First-principles data

## MgZnSe2 in R-3m, +1.12% shear strain between [11-20] and [0001]
PBEsol results
remark: doubtful: the gap is so narrow that the bands may be inverted
effective mass of electrons: 0.23 m_0

## ordered Al0.5Ga0.5N in R-3m, no. 166, at the lattice parameters of ScGaN2
PBEsol results
effective mass of electrons: 0.27 m_0

## ordered ZnSe0.5Te0.5 in P-4m2, no. 115, +3% [001] uniaxial strain
PBEsol results
effective mass of electrons: 0.08 m_0

## ZnTe in F-43m, +0.5% biaxial strain in the (001) plane
WC results
effective mass of electrons: 0.08 m_0
expt.: unstrained ZnTe (F-43m): electron mass = 0.13 m_e

## ordered Sc0.5Al0.5N in P4/mmm, no. 123, +2.4% [110] uniaxial strain
mBJ results
effective mass of electrons: 0.38 m_0

## BeZnSe2 in R3m, no. 160
PBEsol results
effective mass of electrons: 0.15 m_0

## NaCl-type strontium monosulfide
optB88-vdW results
effective mass of electrons: 0.45 m_0

## In2AlP3 in Imm2
LDA results
effective mass of electrons: 0.11 m_0

## NaCl-type strontium monoxide, under biaxial strain of -1% in the (111) plane
PBEsol+D3 results
effective mass of electrons: 0.48 m_0
expt.: unstrained SrO (Fm-3m): electron mass = 0.77 m_e (polaron, Hall mobility)

## half-Heusler HfPtGe in F-43m, no. 216, +2.4% [001] uniaxial strain
PBEsol results
effective mass of electrons: 1.02 m_0

## 2H-SnS2 in P-3m1, +0.75% biaxial strain in the (0001) plane
PBE+D3(BJ) results
effective mass of electrons: 0.38 m_0

## ordered Ga0.75Al0.25P in P-43m, no. 215, at the lattice parameters of Ga3AlAs4
LDA results
effective mass of electrons: 0.09 m_0